First-principles data

## ThOs2Si2 (space group I4/mmm, tetragonal), spin polarisation off
r2SCAN results
calculated band gap: 0.00 eV

## CsPO3 (caesium metaphosphate) (space group P21/c, monoclinic)
r2SCAN results
ΔEf: -2.45 eV atom⁻¹
lab value: formation enthalpy -1241 kJ/mol, or -2.573 eV/atom (298.15 K, National Bureau of Standards evaluation)

## ZnBe2N2 (space group P-4m2, tetragonal)
r2SCAN results
calculated Eg^dir: 3.38 eV

## ordered K0.5Na0.5H (space group P4/mmm, tetragonal)
r2SCAN results
calculated Eg^dir: 1.82 eV

## AgCd2InSe4 (space group I-42m, tetragonal)
HSE06 results
calculated Eg^dir: 1.19 eV

## Pd4Al (space group I4/m, tetragonal)
PBE results
ΔEf: -0.51 eV atom⁻¹

## LiHfIrSn (space group F-43m)
HSE06 results
calculated band gap: 2.32 eV

## cubic perovskite RbHgF3
PBE0 results
ΔEf: -2.06 eV atom⁻¹

## Ti3Cd2C2 (space group R-3m, rhombohedral)
r2SCAN results
bulk modulus K: 128 GPa

## NbO2F (space group P6/mmm)
r2SCAN results
mass per unit volume: 3.61 g/cm3
cohesive energy Ec: 6.19 eV atom⁻¹
lab value: NbO2F (Pm-3m): density 4 g/cm³

## LiAgF4 (space group I4/mcm, tetragonal)
r2SCAN results
ΔEf: -1.86 eV atom⁻¹

## RbCu4As2 (space group R-3m, rhombohedral), spin polarisation off
r2SCAN results
ΔEf: -0.21 eV atom⁻¹

## Ag2Ba3O6 (space group I4/mmm)
r2SCAN results
mass per unit volume: 6.51 g/cm3
formation energy ΔEcp relative to the most competing phases: 94 meV per atom
cohesive energy Ec: 4.28 eV atom⁻¹
density of states at the Fermi level: 0.23 per eV per atom

## LuRuO4 (space group C2/c, monoclinic)
r2SCAN results
mean atomic volume: 11.5 Å³ per atom

## Ba4Mo9S22 (space group P1, triclinic)
r²SCAN+rVV10 results
calculated Eg^dir: 0.23 eV

## YAlB4 (space group Pbam)
r2SCAN results
bulk modulus K: 182 GPa